fluorite-type strontium fluoride, (111) facet, film 6.7 angstroms in thickness; PBEsol; ionization energy: 7.73 eV; vs experiment: SrF2 (Fm-3m): ionisation energy 10.96 eV (printed as work function, counted from valence band top)
graphite (C) (P63/mmc), sheet, 1 layer; LDA; cleavage energy Ecl: 0.16 J/m2
HfCoNiSi2 (#119); PET-OMat-S (machine-learned potential); cell volume per atom: 13.4 Å³ per atom
MgInAlO4 (#160), (11-20) facet, film 5.0 angstroms in thickness; r2SCAN; surface energy γ: 1.45 J/m2
corundum-type Ti2O3 (R-3c), (0001) surface, 4.6 Å film; r2SCAN; work function: 3.06 eV; vs experiment: Ti2O3 (R-3c): work function 3.9 eV (single crystal, (10-12) face, UHV cleaved)
RbMnSb (#129), at a (001) biaxial strain of -1.5%, indices referred to the ordered structure's axes; PBE; highest spin moment of any atom: 4.102 μ_B; vs experiment: unstrained RbMnSb (P4/nmm): ordered moment 4.22 μB (for Mn, at 9.9 K, by neutron diffraction)
SnO2 (tin dioxide) (#152), (0001) facet, film 6.3 angstroms in thickness; PBEsol; theoretical band gap: 1.43 eV; vs experiment: bulk SnO2 (tetragonal, P42/mnm): band gap 3.54 eV (300 K)
BN (boron nitride) (#187); r2SCAN (remark: doubtful: it includes the strain energy of another functional's geometry); E_form: -1.42 eV per atom; vs experiment: BN (hexagonal, P63/mmc): formation enthalpy -254.4 kJ/mol, or -1.318 eV/atom (298 K)
TlAlPAs (#156); PET-OMat-S+D3(BJ) (machine-learned potential); cell volume per atom: 24.9 Å³ per atom
IrPd3 (#221); PET-OMat-S (machine-learned potential); cell volume per atom: 15.0 Å³ per atom
InGa5P5As (P3m1), Ti substituting for Ga (site 4 of 5), 20% Ti; PBE; a-axis lattice constant: 3.966 Å; cell parameter along the c axis: 19.79 Å; average distance from the dopant site to its 4 nearest neighbors: 2.470 Å; atomic volume change ΔΩ/Ω0: 1.034 %
tungstenite (tungsten disulfide) (#194), atomically thin sheet, 4-layer; PET-OMAD-S+D3(BJ) (machine-learned potential); cleavage energy Ecl: 0.96 J/m2
GeBi2Se2Te2 (#160), atomically thin sheet, 1 monolayer; LDA (remark: doubtful); E_vac − E_CBM: 5.11 eV
tetragonal ZrOS (P4/nmm), (101) surface, 9.3 Å film; r2SCAN+D3(BJ)-ATM; ionization energy: 5.57 eV
ordered Ta0.5Nb0.5C (#166), (11-20) facet, film 9.5 angstroms in thickness; PBEsol; density of states within about 0.2 eV of the Fermi energy: 0.376 states/eV per atom
Sr2N (R-3m), (11-20) surface, 9.5 Å film; PBE; density of states within about 0.2 eV of the Fermi energy: 0.394 states/eV per atom
GeZrO4 (#65), (100) facet, film 13.1 angstroms in thickness; PBEsol; ionization energy: 7.76 eV
Pd4Se5S3 (R3); PBEsol (remark: doubtful: it includes the strain energy of another functional's geometry); excess enthalpy over a mechanical mixture of Pa-3 PdSe2 and Pa-3 PdS2: 33.08 meV per atom
NbVN2 (Pmm2), Ni substituting for V, 1 in 8; PBE; a-axis lattice constant: 2.774 Å; lattice parameter b: 2.879 Å; cell parameter along the c axis: 4.943 Å; average distance from the dopant site to its 6 nearest neighbors: 2.241 Å; atomic volume change ΔΩ/Ω0: 0.395 %
GaAlNAs (#160); PBEsol; a-axis lattice constant: 3.501 Å; cell parameter along the c axis: 18.10 Å
ordered BiAl0.5Ga0.5O3 (#146); SevenNet-l3i5+D3(BJ) (machine-learned potential); cell volume per atom: 11.5 Å³ per atom
Mn2As (dimanganese arsenide) (#129), (100) facet, film 7.1 angstroms in thickness; PBEsol; work function: 4.16 eV
delta-titanium nitride; r2SCAN; density of states within about 0.4 eV of the Fermi energy: 0.413 states/eV per atom
ordered InGa0.5Al0.5O3 (#187), Sn incorporated on the In sublattice, 1 of 6 replaced; PBEsol; a-axis lattice constant: 3.296 Å; cell parameter along the c axis: 12.11 Å; average distance from the dopant site to its 6 nearest neighbors: 2.118 Å; atomic volume change ΔΩ/Ω0: 1.199 %